Computed values

crystal  space group  system  theory  result  expt.
ZnCd3S4  I-42m  -  PBEsol  wavenumber of the lowest-lying optical phonon at the Brillouin zone centre (negative if imaginary) 57.80 1/cm  -
Sr2AgMg  P4/mmm, No. 123  -  SG4  V/N 32 Å³/atom  -
Sn6S3Te2Se  Cm, No. 8  -  PET-MAD-S 1.6 (machine-learned potential)  B_0 27 GPa  -
W4GaGeC2  P-6m2  -  PET-OMat-S (machine-learned potential)  enthalpy of formation 0.1 eV per atom  -
TaAg2  Cmcm  -  SevenNet-0 (machine-learned potential)  Voigt–Reuss–Hill shear modulus 34.12 GPa; Hill-averaged Young's modulus 93.70 GPa; ω_max(Γ) of the simulation cell 167.9 1/cm; Poisson's ratio (Voigt–Reuss–Hill average) 0.373; v_L (polycrystal) 3.712 km/s; S-wave velocity of the polycrystalline material 1.670 km/s  -
TiNbAu  P4/nmm, No. 129  -  HSE06  density of states within about 0.2 eV of the Fermi energy 0.693 states/eV per atom  -
CaHfPt2Sn  I-4m2, No. 119  -  HISS  calculated energy band gap 0.0 eV  -
ZrPbO4  Cmmm  -  PBEsol  B_0 169 GPa  -
Fe4Co5  I4/mmm  -  MACE-MPA-0 (machine-learned potential)  V/N 11 Å³/atom  -
Ti2InN MAX phase  -  -  PBEsol  phonon-limited basal-plane resistivity at 300 K 31.84 μΩ·cm; phonon resistivity ρ_ph parallel to c at T = 300 K 32.09 μΩ·cm; EPC constant λ 0.411; electronic mean free path at T = 300 K 7.642 nm  -
Nb2Pt  I4/mcm, No. 140  (001) biaxial strain, ε = +0.8%  HSE06  wavenumber of the lowest-lying optical phonon at the Brillouin zone centre (negative if imaginary) 94.84 1/cm  -
BeHF  I2_12_12_1, No. 24  (100) biaxial strain, ε = -1%  rVV10  E_strain 0.758 meV per atom; ⟨σ_∥⟩ (tension positive) -0.721 GPa  -
PbNb2O6  C2/m  -  r²SCAN+rVV10  V/N 15 Å³/atom  PbNb2O6 (R3m): volume 13.62 Å³/atom (diffraction)
Ag4HClBr2  P2/m, No. 10  -  M06-SX  calculated smallest valence-to-conduction band gap at the same k-point 2.096 eV  -
NaGaH4  F-43m, No. 216  -  HSE06  V/N 14 Å³/atom  NaGaH4 (Cmcm): volume 13.32 Å³/atom (diffraction)
Ti2HgCl4  C2/m, No. 12  -  PET-OMAD-S+D3(BJ) (machine-learned potential)  wavenumber of the lowest-lying optical phonon at the Brillouin zone centre (negative if imaginary) 15.24 1/cm  -
Y2ZrScP2  Immm, No. 71  (001) biaxial strain, ε = +1.6%  OFR2  V/N 21 Å³/atom  -
TaMo3C2N2  P3m1, No. 156  -  LDA  density of states within about 0.2 eV of the Fermi energy 0.302 states/eV per atom  -
Pb2Cd2Se3Te  Pm  -  M06-HF  calculated energy band gap 5.7 eV  -
TaW3N4  Amm2, No. 38  -  PBEsol  unit-cell parameter a 2.864 Å; lattice constant b 5.741 Å; unit-cell edge length c 9.919 Å; volumetric mass density 16.05 g/cm^3; mean nearest-neighbour (NN) spacing 2.182 Å  -
HgAs4Sb4S  R3m, No. 160  -  LDA  density of states within about 0.2 eV of the Fermi energy 0.240 states/eV per atom  -
TiZnB  P-3m1  -  PBEsol  resistivity–mean free path product in the basal plane 14.01 10⁻¹⁶ Ω m²; ρ_0 × λ (∥ c) 40.25 10⁻¹⁶ Ω m²; Poisson's ratio (Voigt–Reuss–Hill average) 0.290; v_L (polycrystal) 6.294 km/s; S-wave velocity of the polycrystalline material 3.425 km/s; θ_D from elastic constants 494.2 K  -
MgNbPt2  P4/mmm, No. 123  -  PET-OMat-S (machine-learned potential)  stiffness matrix element C44 108.8 GPa; Poisson's ratio (Voigt–Reuss–Hill average) 0.272; v_L (polycrystal) 4.564 km/s; S-wave velocity of the polycrystalline material 2.556 km/s; θ_D from elastic constants 335.0 K  -
NaCl-type ZnTe  -  -  r2SCAN  enthalpy of formation -0.2 eV per atom  ZnTe (F-43m): formation enthalpy -119.3 kJ/mol (298 K)